| Crystal | Space group | Method | Volume [Å³/atom] | expt. |
|---|---|---|---|---|
| RbMnNpO6 | P312 | r²SCAN | 17 | - |
| orthorhombic Au3La2Pd | Pmm2, No. 25 | r²SCAN | 24 | - |
| Cs3RbMn2Cl9 | P-3m1 | r²SCAN+U+rVV10 | 30 | - |
| Fr3AuSn4 | Pmmn | r²SCAN | 46 | - |
| CaLa2Ni2Pt7 | R-3m | r²SCAN | 18 | - |
| cubic CuF6Fr2K | Fm-3m, No. 225 | r²SCAN | 19 | - |
| PdAuBi4 | P21/c | r²SCAN+rVV10 | 27 | - |
| Y3Cu4Sn2Si2 | Immm | r²SCAN | 19 | - |
| tetragonal Ni3VZn2 | P4/mmm, No. 123 | r²SCAN | 12 | - |
| hexagonal CeCsTe2 | P6_3/mmc, No. 194 | r²SCAN+rVV10 | 42 | - |
| triclinic ClSe4W | P-1, No. 2 | r²SCAN+rVV10 | 24 | - |
| MgZrCr | P4/nmm | r²SCAN | 20 | - |
| monoclinic La7NiRh4 | Cm, No. 8 | r²SCAN | 28 | - |
| orthorhombic CuSnZnZr | Pmmm, No. 47 | r²SCAN | 18 | - |
| Ra2PdO3 | Immm | r²SCAN | 19 | - |
| triclinic Cl8Li2SnU | P-1, No. 2 | r²SCAN+U | 28 | - |
| Sc4FeCo | P4/mmm | r²SCAN | 19 | - |
| orthorhombic AsBLaRh3 | Cmcm, No. 63 | r²SCAN | 17 | - |
| tetragonal MgSi2SrZn | I-4m2, No. 119 | r²SCAN | 21 | - |
| monoclinic C15H18Cl2O | C2, No. 5 | r²SCAN+rVV10 | 10 | - |
| monoclinic barium tetrafluoroborate (Ba(BF4)2) | C2/m, No. 12 | r²SCAN | 13 | volume = 12.61 Å³/atom (200 K, diffraction) |
| tetragonal AlCrRu2 | P4/mmm, No. 123 | r²SCAN | 13 | - |
| tetragonal CrCs4S4 | P4_2/nmc, No. 137 | r²SCAN+rVV10 | 35 | - |
| tetragonal PtRu2V | P4/mmm, No. 123 | r²SCAN | 14 | - |
| orthorhombic PdPtZn6 | Fmmm, No. 69 | r²SCAN | 14 | - |
| BaIrAl9 | P63/mmc | r²SCAN | 19 | - |
| monoclinic Nb4Ta3Ti4 | C2/m, No. 12 | r²SCAN | 18 | - |
| triclinic C14H9O10S2Yb | P-1, No. 2 | r²SCAN+rVV10 | 10 | - |
| monoclinic MgRh2Zn2 | C2/m, No. 12 | r²SCAN | 14 | - |
| monoclinic CuO3V | Cm, No. 8 | r²SCAN | 15 | - |
| tetragonal CaGa2PdPt | P4/nmm, No. 129 | r²SCAN | 19 | - |
| orthorhombic Cl6Cs2InRb | Pmmn, No. 59 | r²SCAN+rVV10 | 35 | - |